| formula | symmetry | case | theory | result | observed |
|---|---|---|---|---|---|
| Al6N3P2As | Pm | Sn substituting for As, 1 in 4 | DFT-r2SCAN | unit-cell parameter a 6.224 Å; cell parameter along the b axis 3.390 Å; c-axis length 8.537 Å; average distance from the dopant site to its 4 nearest neighbors 2.572 Å; ΔV/V (per-atom volumes) 0.375 % | - |
| ZrReS4 | - | Nb(Re) defect in a sheet, substitution level 1/6 | DFT-r2SCAN | unit-cell parameter a 6.844 Å; cell parameter along the b axis 11.97 Å; thickness d from the bottommost to the topmost atom 3.266 Å; average distance from the dopant site to its 7 nearest neighbors 2.580 Å; ΔA_atom/A_atom 1.108 % | - |
| monoclinic MnCrF5 | C2/c | - | DFT-r2SCAN | unit-cell parameter a 8.598 Å; cell parameter along the b axis 6.280 Å; c-axis length 7.366 Å; cell angle beta (conventional cell) 115.5 ° | a = 8.586, b = 6.291, c = 7.381 Å (structure determination, on the paper's own axes) |
| Y5Co2Si | Fmmm | Hf substituting for Y (5-fold site), 1 in 20 | DFT-PBEsol | unit-cell parameter a 10.35 Å; cell parameter along the b axis 10.34 Å; c-axis length 12.99 Å; average distance from the dopant site to its 5 nearest neighbors 2.801 Å; ΔV/V (per-atom volumes) -1.430 % | - |
| trigonal HfTiP | P31m | Sc(Hf) defect, substitution level 1/9 | DFT-r2SCAN | unit-cell parameter a 6.771 Å; c-axis length 3.633 Å; average distance from the dopant site to its 11 nearest neighbors 2.883 Å; ΔV/V (per-atom volumes) 0.255 % | - |
| SnMoS4 | Cm | - | rVV10 | unit-cell parameter a 5.953 Å; cell parameter along the b axis 3.437 Å; c-axis length 12.35 Å; crystallographic density Dx 4.568 g/cm^3; average nearest-neighbour interatomic distance 2.538 Å; average nearest-neighbor distance around Mo (CN = 6) 2.495 Å | - |
| tetragonal Ti3RuPd4 | P4/mmm | Au(Pd) defect (next to 8 Pd, 1 Ru and 5 Ti), substitution level 1/16 | DFT-r2SCAN | unit-cell parameter a 3.191 Å; c-axis length 11.86 Å; average distance from the dopant site to its 14 nearest neighbors 2.904 Å; ΔV/V (per-atom volumes) 0.477 % | - |
| zinc-blende HgSe | F-43m | Co substituting for Hg, 1 in 27 | DFT-r2SCAN | unit-cell parameter a 6.160 Å; average distance from the dopant site to its 4 nearest neighbors 2.441 Å; ΔV/V (per-atom volumes) -1.215 % | - |
| Ti4O5 | I4/m | W substituting for Ti, 1 in 16 | DFT-r2SCAN | unit-cell parameter a 6.636 Å; c-axis length 4.117 Å; average distance from the dopant site to its 6 nearest neighbors 2.124 Å; ΔV/V (per-atom volumes) 0.557 % | - |
| Pd6Ag5Sn | P2/m | - | DFT-r2SCAN | unit-cell parameter a 4.685 Å; cell parameter along the b axis 6.024 Å; c-axis length 7.003 Å | - |
| 211 MAX phase Ta2AlC | - | Cr(Al) defect, substitution level 1/8 | DFT-r2SCAN | unit-cell parameter a 3.075 Å | - |
| orthorhombic Ba2Pt3Ga | Pmm2 | - | DFT-r2SCAN | unit-cell parameter a 4.304 Å; cell parameter along the b axis 4.612 Å; c-axis length 7.917 Å | - |
| Sn2Si5C | Pm | - | DFT-r2SCAN | unit-cell parameter a 6.614 Å; cell parameter along the b axis 3.855 Å; c-axis length 6.830 Å | - |
| tetragonal NbPt9Zn2 | P4/mmm | - | DFT-r2SCAN | unit-cell parameter a 3.931 Å; c-axis length 11.68 Å | - |
| tetragonal In2AlTe4 | I-42m | - | DFT-r2SCAN | unit-cell parameter a 6.912 Å; c-axis length 10.78 Å | - |
| PtCu3 | Pm-3m | Si substituting for Pt, 1 in 8 | DFT-r2SCAN | unit-cell parameter a 3.673 Å; average distance from the dopant site to its 12 nearest neighbors 2.561 Å; ΔV/V (per-atom volumes) -0.862 % | - |